DFT results

r²SCAN run on VNb3TaN5 (space group R3m) finished: ΔEf = -1.11 eV per atom
r²SCAN run on NiSe (space group P4/nmm) (remark: doubtful: it includes the strain energy of another functional's geometry) finished: ΔEf = -0.22 eV per atom; vs lab value: NiSe (phase not stated): formation enthalpy -74.893 kJ/mol, or -0.38811 eV/atom
GGA-PBE run on MoSnS4, 2D slab finished: ΔEf = -0.30 eV per atom
PET-OMat-S (machine-learned potential) run on AlIn2P3 (space group P-3m1) finished: ΔEf = -0.09 eV per atom
DFT-LDA run on CoWAs (space group P4/nmm) finished: ΔEf = 0.02 eV per atom
GGA-PBEsol run on AuScSSe (space group R3m) (remark: doubtful: it includes the strain energy of another functional's geometry) finished: ΔEf = -0.95 eV per atom
GGA-PBEsol run on NbAlC2 (space group P63mc) finished: ΔEf = 0.09 eV per atom
GGA-PBE run on Ni2PtMn (space group R-3m) (remark: not the ground state; doubtful: it includes the strain energy of another functional's geometry) finished: ΔEf = 0.02 eV per atom
PET-OMat-S (machine-learned potential) run on TaZr2VSi4 (space group Pmm2) finished: ΔEf = -0.37 eV per atom
DFT-LDA run on Sn3Ge3N8 (space group P-6) (remark: doubtful: it includes the strain energy of another functional's geometry) finished: ΔEf = -0.12 eV per atom
GGA-PBEsol run on HgCoPb2O4 (space group P4/mmm) finished: ΔEf = -0.81 eV per atom
GGA-PBE run on Nb5C2N3 (space group R-3m) finished: ΔEf = -0.87 eV per atom
r²SCAN run on Mo6C5 (space group C2/m) finished: ΔEf = -0.01 eV per atom
MACE-MPA-0 (machine-learned potential) run on RuZrSr2O6 (space group P4/mmm) (remark: not the ground state) finished: ΔEf = -2.62 eV per atom
PBE+D3(BJ) run on Sn2TaS5Se (space group P3m1) finished: ΔEf = -0.65 eV per atom
r²SCAN run on CaIrO3-type Ga2O3 (remark: doubtful: it includes the strain energy of another functional's geometry) finished: ΔEf = -1.83 eV per atom; vs lab value: Ga2O3 (C2/m): formation enthalpy -1089 kJ/mol, or -2.258 eV/atom (298 K, Kubaschewski thermochemical tables)